Simulation summary

compound	symmetry	system	functional	remark	result	measured
Bi6S2Te7	C2/m	(100) biaxial strain, ε = -1.5%	r2SCAN+D3(BJ)	-	theoretical minimum direct band gap 0.633 eV	-
InAlPSb	P-4m2	-	HSE	-	theoretical minimum direct band gap 0.811 eV	-
C2H8N4O3	P2_1/c	pressurized to 1 GPa	DSH	-	theoretical minimum direct band gap 9.409 eV	-
AuNbS3	P21/m	-	HSE12	-	theoretical minimum direct band gap 0.949 eV	-
LiIn2S3I	Cm	at the lattice parameters of LiIn2Se3I	HSE12s	-	theoretical minimum direct band gap 2.326 eV	-
orthorhombic tridymite (SiO2)	C222_1	+2% [100] uniaxial strain	HSE	-	theoretical minimum direct band gap 7.350 eV	unstrained SiO2 (P42/mnm): optical gap 8.75 eV (single crystal, 290 K, optical absorption threshold)
BSiAsN4	R3	at the lattice parameters of BSiPN4	HSE	-	theoretical minimum direct band gap 6.322 eV	-
N	Cmcm	pressurized to 4.5 GPa	HSE06+D3	-	theoretical minimum direct band gap 8.742 eV; mh* (harmonic average over directions) 3.071 m_0	N2 (Pa-3): optical gap 8.5 eV (film, 6 K, VUV absorption)
stannite Ag2ZnSiSe4	-	-1.5% biaxial (001) strain at constant perpendicular cell length	HSE	-	theoretical minimum direct band gap 1.598 eV; E_strain 4.239 meV atom⁻¹; average in-plane normal stress (+ tensile, − compressive) -1.841 GPa	-
Ag2ZnSiS4	Pc	+1.5% uniaxial strain along [010]	r²SCAN	-	theoretical minimum direct band gap 2.360 eV	unstrained Ag2ZnSiS4 (monoclinic, Pc): band gap 3.28 eV (direct)
rock-salt SnTe	Fm-3m	+1.5% uniaxial strain along [111]	M06-2X	-	theoretical minimum direct band gap 2.243 eV	unstrained SnTe (Fm-3m): band gap 0.18 eV
α-CO	P213	-3.6% uniaxial strain along [001]	DD-RSH-CAM	doubtful: the cells may differ in a second way, such as a distortion that only some of them made, so their differences needn't come from the stated change	theoretical minimum direct band gap 12.86 eV	-
nitronium nitrate (N2O5)	P6_3/mmc	pressurized to 1 GPa	evGW@r2SCAN	-	theoretical minimum direct band gap 7.393 eV	-
SrCa2TeN4	Pmn21	-	HSE	-	theoretical minimum direct band gap 2.963 eV; median optical transition energy E_med 7.886 eV	-
Sb2SeO6	Ccce	-	GGA-PBEsol	-	theoretical minimum direct band gap 1.367 eV	-
CH4N2S	Pmc21	-	r2SCAN0	-	theoretical minimum direct band gap 5.580 eV	-
LiGeBiSe3	P3m1	-	AM05	-	theoretical minimum direct band gap 0.975 eV	-
Lu4ZrSn3O14	R-3m	-	r²SCAN	-	theoretical minimum direct band gap 3.789 eV	-
Al2Se3	Pna2_1	-	AM05	-	theoretical minimum direct band gap 0.952 eV	Al2Se3 (defect wurtzite, P63mc): band gap 3.1 eV (300 K)
LuCuO3	Pbcm	-	r2SCANh	-	theoretical minimum direct band gap 2.147 eV; median optical transition energy E_med 4.141 eV	-
Pb2BiInS5	Cmc2_1	at the lattice parameters of Ba2BiInS5	GAM	-	theoretical minimum direct band gap 1.812 eV	-
C16H12N8Se2	P-1	pressurized to 3 GPa	HSE06+D3	-	theoretical minimum direct band gap 2.745 eV	-
chalcopyrite CuBSe2	I-42d	(001) biaxial strain, ε = -1.5%	HSE	-	theoretical minimum direct band gap 2.531 eV; median optical transition energy E_med 6.329 eV; E_strain 3.898 meV atom⁻¹; average in-plane normal stress (+ tensile, − compressive) -2.117 GPa	-
CH7P7O4	Pc	(100) biaxial strain, ε = +1%	HSE06+D3	-	theoretical minimum direct band gap 2.219 eV; mh* (harmonic average over directions) 1.462 m_0; E_strain -0.061 meV atom⁻¹; average in-plane normal stress (+ tensile, − compressive) 0.196 GPa	-